Simulation summary

(010) YWN$_3$ surface (Ama2), 21.7 Å thick film | PBEsol | theoretical direct gap E$_g$,dir 1.567 eV
PdSeO$_3$ (palladium(II) selenite) (C2/m), sheet, 2 monolayers | HISS | theoretical direct gap E$_g$,dir 3.242 eV | harmonic mean of the directional hole effective masses 1.913 m_e
(100) GaMoO$_4$F surface (P4/nmm), 13.6 Å thick film | HSE06 | theoretical direct gap E$_g$,dir 4.631 eV
Li$_3$As (trilithium arsenide) (P6$_3$/mmc), (0001) surface, 15.6 Å thick film | evGW0@r²SCAN | theoretical direct gap E$_g$,dir 2.574 eV
(010) AgInHfS$_3$ surface (Cmcm), 22.5 Å thick film | PBEsol | theoretical direct gap E$_g$,dir 0.644 eV
(001) ScCuSSe surface (C2/m), 11.7 Å thick film | HSE06 | theoretical direct gap E$_g$,dir 2.016 eV
BeHgS2 (Pmn21) | r²SCAN | theoretical direct gap E$_g$,dir 1.461 eV
(11$\bar{2}$0) BeZn$_3$Se$_4$ surface (R3m), 7.8 Å thick film | HSE06 | theoretical direct gap E$_g$,dir 3.204 eV
Rb$_2$AgBiCl$_6$ (rubidium silver bismuth chloride) (I4/m), (100) surface, 7.3 Å thick film | HISS | theoretical direct gap E$_g$,dir 4.497 eV
(001) CsLiI$_2$ surface (Immm), 8.6 Å thick film | HSE06 | theoretical direct gap E$_g$,dir 4.483 eV
BaSiSe3 (C2/m), (001) surface, 5.3 Å film | HSE06 | theoretical direct gap E$_g$,dir 3.568 eV
InAsF6 (R-3), (11-20) surface, 7.6 Å film | HSE06 | theoretical direct gap E$_g$,dir 5.509 eV
NaHClBr (Cm) | TASK | theoretical direct gap E$_g$,dir 7.394 eV
CaF$_2$ (calcium difluoride) (Fm$\bar{3}$m), (311) surface, 21.2 Å thick film | HSE06 | theoretical direct gap E$_g$,dir 7.615 eV; vs expt.: bulk CaF2 (fluorite, Fm-3m): smallest direct gap = 11.7 eV (single crystal, Γ15-Γ1 interband transition, above exciton peak, reflection spectra)
(100) Li$_4$OBr$_2$ surface (I4/mmm), 7.8 Å thick film | HSE06 | theoretical direct gap E$_g$,dir 5.322 eV
Ga$_6$SbAs$_5$ (P31m) | HSE06@PBE | theoretical direct gap E$_g$,dir 0.842 eV
(10$\bar{1}$0) Be$_3$ZnCd$_2$Se$_3$Te$_3$ surface (P31m), 6.1 Å thick film | sX-LDA | theoretical direct gap E$_g$,dir 2.639 eV
(100) Pb$_2$SSe surface (P4/nmm), 13.0 Å thick film | HSE03 | theoretical direct gap E$_g$,dir 1.399 eV; vs expt.: bulk PbS0.5Se0.5 (alloy, Fm-3m): band gap = 0.33 eV (300 K)
KNa$_2$P (Pmmn) | vdW-DF3-opt2 | theoretical direct gap E$_g$,dir 0.214 eV
PbBi$_2$S$_4$ (R$\bar{3}$m) | r²SCAN+rVV10 | theoretical direct gap E$_g$,dir 1.064 eV
HfW2O8 (P-3m1), sheet, 2 layers | HSE06+D3 | theoretical direct gap E$_g$,dir 5.396 eV
(11$\bar{2}$0) YScCS surface (R3m), 3.6 Å thick film | PBEsol | theoretical direct gap E$_g$,dir 1.416 eV
(100) CsKPdH$_4$ surface (I$\bar{4}$m2), 9.1 Å thick film | HISS+SOC | theoretical direct gap E$_g$,dir 4.251 eV
YAsS$_4$ (P$\bar{1}$), sheet, 1L nanosheet | HSE06+D3 | theoretical direct gap E$_g$,dir 2.882 eV